Computed values

According to GGA-PBEsol, a (001)-oriented film of copper(I) sulfide (approximately 8 Å thick) has an ionization energy of 4.69 eV.

At the MACE-MPA-0 (machine-learned potential) level, a Li_Cu center (site 3 of 3) in Sn₂CuAu in P3m1, no. 156 (on 1 of 9 sublattice sites) shows an energy of substitution of -0.37 eV.

At the GGA-PBEsol level, rutile MnF2 in P42/mnm (remark: not the ground state) shows a lattice constant a of 4.863 Å, a lattice constant c of 3.293 Å, a calculated density of 3.962 g/cm^3, a mean nearest-neighbour (NN) spacing of 2.099 Å and a minimum interatomic distance of 2.099 Å. Measurements on it find a = 4.873 Å (rutile) and a density of 3.98 g/cm³ (single crystal).

At the GGA-PBEsol level, a β-silicon nitride(0001) slab (film 5.8 angstroms in thickness) shows a specific surface energy of 2.81 J/m2. Experimentally, Si3N4 (phase not stated) has a mean surface energy of 1.8 J/m² (clean powder surface).

According to GGA-PBEsol, a potassium lutetium tetrafluoride(112̄0) slab in R3̄m, no. 166 (film 3.9 angstroms in thickness) has a CBM depth below vacuum of 1.31 eV.

According to MACE-MPA-0 (machine-learned potential), ilmenite cadmium metastannate has an enthalpy of formation of -1.59 eV atom⁻¹.

At the GGA-PBE level, the (110) surface of SrHfZn2 in P4/mmm (4.9 Å film) shows a mean nearest-neighbour (NN) spacing of 2.849 Å, a height difference between the highest and lowest nuclei in the film of 3.357 Å and a minimum interatomic distance of 2.690 Å.

According to GGA-PBEsol, BaB₂S₄ in Cc, no. 9 has a lattice constant a of 6.654 Å, a cell parameter along the b axis of 15.64 Å and a lattice constant c of 6.006 Å. Experimentally, it has a = 6.646, b = 15.7, c = 6.031 Å (diffraction structure determination, on the paper's own axes).

At the LDA level, L10 FeNi shows a magnetization M of 1.64 μ_B/atom. Experimentally, Fe0.5Ni0.5 (alloy, Fm-3m) has a saturation moment per atom of 1.56 μB (single crystal, 300 K, disordered, volume magnetization).

At the GGA-PBEsol level, Hf3ZrN4 in Pm-3m shows a vL (polycrystal) of 6.449 km/s, a polycrystalline shear wave velocity of 3.712 km/s and a Debye temperature from elastic constants of 544.8 K.

According to SevenNet-l3i5 (machine-learned potential), Ir₆YLuB₃C in P6̄m2, no. 187 has an enthalpy of formation of -0.48 eV atom⁻¹.

At the GGA-PBEsol level, Zn₄NaAs₃ in R3̄m, no. 166 shows a lattice constant a of 4.120 Å and a lattice constant c of 32.54 Å. Experiment gives Zn4NaAs3 (R-3m) a = 4.169, c = 32.86 Å (200 K, diffraction).

According to GGA-PBEsol, ordered Mg₀.₅Cd₀.₅S₀.₅Se₀.₅ in R3m, no. 160 has a volume of 25.3 Å³/atom.

According to GGA-PBE, a calcium nitride chloride(112̄0) slab in R3̄m, no. 166 (film 7.2 angstroms in thickness) has an ionization energy of 2.27 eV.

According to PBE+D3, SrAl4 in I4/mmm (remark: doubtful: it includes the strain energy of another functional's geometry) has an enthalpy of formation of -0.25 eV atom⁻¹.

At the GGA-PBE level, a SnGeSb₂Te₅(010) slab in Cm, no. 8 (film 9.3 angstroms in thickness) shows a specific surface energy of 0.17 J/m2.

At the r²SCAN level, an ordered Al₀.₅Ga₀.₅As(010) slab in Cm, no. 8 (film 6.0 angstroms in thickness) shows a CBM depth below vacuum of 4.46 eV.

At the PBE+D3 level, a wurtzite gallium nitride(101̄0) slab in P6₃mc, no. 186 (film 5.6 angstroms in thickness) shows an ionization energy of 5.61 eV. In experiments on GaN (P63mc), the ionisation energy is 7.5 eV (p-type; sum of electron affinity and band gap).

According to GGA-PBEsol, a Co₂CaAs₂(101) slab in I4/mmm, no. 139 (film 3.7 angstroms in thickness) has a workfunction of 4.55 eV.

At the r²SCAN level, an ordered Sn₀.₅Ge₀.₅(110) slab in F4̄3m, no. 216 (H-capped slab of thickness 6.5 Å) shows a CBM depth below vacuum of 3.51 eV.

According to GGA-PBE, Se₃S₅ in I4/mmm, no. 139 has an enthalpy of formation of 0.45 eV atom⁻¹.

According to LDA, the (11-20) surface of PbSnSSe in R3m (8.5 Å film) has an ionization energy of 4.64 eV.

At the GGA-PBE level, Cd substituting for Ag in AgCuS in Pnma (1 in 8) shows a lattice constant a of 8.762 Å, a cell parameter along the b axis of 3.975 Å, a lattice constant c of 6.704 Å, an average distance from the impurity site to the 2 nearest atoms of 2.665 Å and a ΔV_atom/V_atom of 4.745 %.

According to optB88-vdW, a nanosheet of aluminum chloride in C2/m, no. 12 (3-layer) has a cleaving energy of 0.30 J/m2.